First-principles data

crystal & space group & case & method & remark & result & lab value \\
\hline
OsAsP & Pbca & - & r²SCAN & - & formation energy -0.29 eV per atom & - \\
KCuSe(11-24) & P6_3/mmc & - & HSE06, as a correction to r2SCAN+rVV10 & about 0.4 eV less on a face of like energy & ionisation energy by HSE06 3.57 eV; electron affinity by HSE06 at the most stable face 2.15 eV & - \\
TaPt9Sn2 & P-3m1 & (0001) surface & RPBE & - & adsorption energy of H by RPBE -0.10 eV; adsorption energy of S by RPBE -0.59 eV; adsorption energy of H less that of S by RPBE 0.50 eV & - \\
YSb(BF4)2F6 & C222_1 & - & r²SCAN & - & formation energy -3.14 eV per atom & - \\
Ba3Y2Hf2Si16N28 & P3m1 & - & r²SCAN & - & bulk modulus 199 GPa & - \\
Pt5Cu & I4/mmm & - & GGA-PBEsol & - & density 19.88 g/cm³; states at Fermi level 1.12 per eV per atom & - \\
YRu2Sb & Fm-3m & - & HSE06 & - & computed least direct gap 0.21 eV; computed band gap with spin-orbit coupling 0.09 eV & - \\
NiAl3Si2O10 & Pca21 & (001) surface, on: anion & r²SCAN & - & adsorption energy of CH3 on an anion -0.27 eV & - \\
Ac2Pd6Si(10-11) & R-3m & - & RPBE & - & adsorption energy of whole CO2 in RPBE -0.48 eV & - \\
K2Sc6Se9(0001) & P-31m & - & r²SCAN & - & work function 0.90 eV & - \\
MgZn2Be3S6(100) & Pna2_1 & - & r²SCAN & - & surface energy 0.54 J/m² & - \\
Cd3SnTe5(010) & P1 & - & r2SCAN+rVV10 & - & surface energy 0.42 J/m² & - \\
W3BC & Cmcm & (001) surface & r²SCAN & - & work function 4.35 eV & - \\
VSbS3 & R-3 & - & HSE06 & - & computed band gap 1.03 eV & - \\
TiSi2P2SeS & Pnma & - & r²SCAN & - & formation energy -0.70 eV per atom & - \\
monoclinic LaTaO4 & P21/c & - & r²SCAN & without LO-TO splitting & highest zone-center phonon frequency 866 cm⁻¹ & highest zone-centre phonon 832 cm⁻¹ (polycrystal, 97.5% dense, infrared reflectivity fit) \\
Cs2La2AsS2 & R-3m & - & optB86b-vdW & - & net magnetic moment 0.07 μB per atom & - \\
KAlSe2 & I4/mcm & - & HSE06 & - & computed least direct gap 3.93 eV; computed band gap with spin-orbit coupling 3.80 eV; density 3.50 g/cm³; energy above competing phases 37 meV/atom & - \\
HfSn3 & P4_2/mnm & - & GGA-PBEsol & - & volume 26.9 Å³ per atom & - \\
Ni7PtGa16S32(001) & C2/m & - & r2SCAN+rVV10 & - & ionization potential 4.08 eV & - \\
Ta4Ir5Al & P2/m & - & r²SCAN & - & bulk modulus 282 GPa & - \\
W18CS35 & P3m1 & - & vdW-DF3-opt2 & - & net magnetic moment 0.00 μB per atom & - \\
BaAg2TiTe4 & I-42m & - & r2SCAN+rVV10 & - & formation energy -0.76 eV per atom & - \\
Li2SrGeS4 & I-42m & - & HSE06 & - & volume 21.0 Å³ per atom & volume 20.73 Å³/atom (293 K, diffraction) \\